r2SCAN+rVV10 run on scheelite ZrGeO4 finished: E_coh = 6.45 eV/atom
revPBE+D3 run on A15 V3Ir finished: average volume per atom = 13.0 Å3/atom; vs expt.: volume 13.70 Å³/atom (diffraction)
HSE06 run on perovskite NaOsO3 finished: lattice parameter along the a axis = 5.367 Å, unit-cell parameter b = 7.561 Å, lattice constant c = 5.322 Å; vs expt.: a = 5.338, b = 5.383, c = 7.582 Å (orthorhombic perovskite, single crystal, Pbnm setting, single-crystal XRD, on the paper's own axes)
r²SCAN run on Ruddlesden-Popper Sr2TiO4, cell and ions relaxed in r2SCAN+rVV10 (remark: of the electrons alone, at long wavelengths) finished: n = 2.13, birefringence = 0.0520
HSEsol run on TlAgTe2 (space group I-4m2) finished: computed band gap E_g = 0.00 eV; vs expt.: TlAgTe2 (phase not stated): band gap 0.6 eV
LDA run on BaMn2P2 (space group I4/mmm) finished: v_L = 5.29 km s⁻¹, transverse sound velocity v_t = 2.89 km s⁻¹, Debye characteristic temperature = 368 K; vs expt.: Debye temperature 348 K (ThCr2Si2-type tetragonal, single crystal, calorimetric, low-temperature heat capacity)
PBEsol run on InI (space group Cmcm), cell and ions relaxed in r2SCAN+rVV10 (remark: on the structure from r²SCAN+rVV10, of the electrons alone, at long wavelengths) finished: n = 3.20, birefringence = 0.256
PBE run on 2-MnP4 finished: net magnetization = 0.00 Bohr magnetons per atom
vdW-DF3-opt2 run on KV2O4(IO3)3 (space group Ima2) finished: computed band gap E_g = 1.47 eV
BEEF-vdW run on scheelite-type PbWO4 (space group I41/a) finished: lattice parameter along the a axis = 5.567 Å, lattice constant c = 12.400 Å; vs expt.: a = 5.462, c = 12.048 Å (PbWO4-I, scheelite type)
PBE+U run on Fe3P (space group I-4) finished: average volume per atom = 13.5 Å3/atom
revTPSS run on Ge finished: lattice parameter along the a axis = 5.677 Å; vs expt.: a = 5.658 Å (diamond, 298 K)
optB88-vdW run on HfAg (space group P4/nmm) finished: lattice parameter along the a axis = 3.429 Å, lattice constant c = 6.616 Å
r2SCAN0 run on Rb3Ta2AsS11 (space group Cc) finished: computed band gap E_g = 3.74 eV; vs expt.: optical gap 2.21 eV (powder, electronic absorption spectroscopy)
r2SCAN+D4 run on β-BeI2 finished: lattice parameter along the a axis = 12.379 Å, lattice constant c = 21.269 Å; vs expt.: a = 12.19, c = 21.325 Å (diffraction)
revPBE run on rock-salt AgF (space group Fm-3m) finished: TO phonon frequency at Γ = 133 cm-1; vs expt.: zone-centre TO phonon 5.1 THz (NaCl structure)
SCAN run on Sr2Bi2O5 (space group Pnma) finished: computed smallest direct gap = 2.49 eV
B3LYP run on tetragonal BiOI, cell and ions relaxed in r2SCAN+rVV10 (remark: it relaxed far from the starting structure) finished: computed smallest direct gap = 3.02 eV; vs expt.: smallest direct gap 1.94 eV (298 K, optical absorption)
B3LYP run on barringerite (Fe2P) finished: μ_spin(Fe) = 3.00 μB; vs expt.: ordered moment 2.2 μB (for Fe, the largest, at the site with five P neighbours, by neutron diffraction)
r²SCAN run on anatase TiO2 (space group I4_1/amd) (remark: the highest polar mode's) finished: TO phonon frequency at Γ = 422 cm-1
HSEsol run on calcite-type NiCO3 (remark: in its own antiferromagnetic order) finished: net magnetization = 0.00 Bohr magnetons per atom
revPBE+D3 run on BaCu2GeS4 (space group P3_121) finished: computed band gap E_g = 1.23 eV; vs expt.: band gap 2.47 eV (powder)
r²SCAN run on B19 TiPt finished: μ_spin(Ti) = 0.34 μB
optB88-vdW run on rock-salt VN (space group Fm-3m) finished: v_L = 9.27 km s⁻¹, transverse sound velocity v_t = 5.05 km s⁻¹, Debye characteristic temperature = 809 K; vs expt.: Debye temperature 420 K (calorimetric)